First-principles data

1. trigonal FeNi2 (space group P-3m1): DFT-PBEsol net magnetization 1.2 Bohr magnetons per atom [observed: FeNi2 (alloy, Fm-3m): saturation moment per atom = 1.444 μB (2 K, SQUID)]
2. Zr2TiSi2 (space group P4/mbm): optB86b-vdW electronic DOS in a window of about ±0.2 eV centered on the Fermi energy 1.011 states/eV per atom